Compound; Space group; Case; Functional; Cell volume per atom [A^3/atom]; expt.
CdHgZn6Te8; #8; -3% uniaxial strain along [010]; PET-OMAD-S (machine-learned potential); 29.2; -
Pb2LaNbO6; #12; -; SevenNet-l3i5+D3(BJ) (machine-learned potential); 15.5; -
Cd2Zn3STe4; #160; -; DFT-r2SCAN; 29.2; -
Nb3In; #194; -; MACE-MPA-0 (machine-learned potential); 19.0; Nb3In (Pm-3n): volume 18.64 Å³/atom (diffraction)
ordered Cd0.375Hg0.625O; #1; at 2 GPa; PET-OMat-S+D3(BJ) (machine-learned potential); 14.6; -
ScZnAlSn; #47; -; SevenNet-l3i5 (machine-learned potential); 19.0; -
Ti4TaC5; I4/m; at 5 GPa; DFT-r2SCAN; 10.2; -
AlZr5C6; #12; -; DFT-PBEsol; 12.4; -